NiAuSb2 [P-3m1]
functional: r2SCAN
volume per atom: 20.4 Å^3/atom

Ca2Au3As [Fmmm]
functional: r2SCAN
volume per atom: 22.6 Å^3/atom

Ag3Cd2F7 [Cmc2_1]
functional: r2SCAN+rVV10
volume per atom: 14.5 Å^3/atom

Ca4Ti3SnSi4O20 [P-1]
functional: HSE06
volume per atom: 11.7 Å^3/atom

MgGeTeO6 [P-31c]
functional: r2SCAN
volume per atom: 10.8 Å^3/atom

Zn16RuSi15O48 [P1]
functional: r2SCAN
volume per atom: 11.1 Å^3/atom

Ba4InI3 [P2/c]
functional: r2SCAN+rVV10
volume per atom: 44.4 Å^3/atom

Au2HfAl [Fm-3m]
functional: r2SCAN
volume per atom: 17.7 Å^3/atom

chalcopyrite CuBSe2 [I-42d]
functional: r2SCAN
volume per atom: 16.9 Å^3/atom

ZnSnAs2 [P-4m2]
functional: r2SCAN+rVV10
volume per atom: 24.9 Å^3/atom
experiment: ZnSnAs2 (I-42d): volume = 25.04 Å³/atom (diffraction)

SnGeO4 [P-421m]
functional: HSE06
volume per atom: 10.6 Å^3/atom

Ca3Al2O6 [P2_1]
functional: r2SCAN
volume per atom: 13.7 Å^3/atom
experiment: Ca3Al2O6 (Pm-3m): volume = 13.43 Å³/atom (diffraction)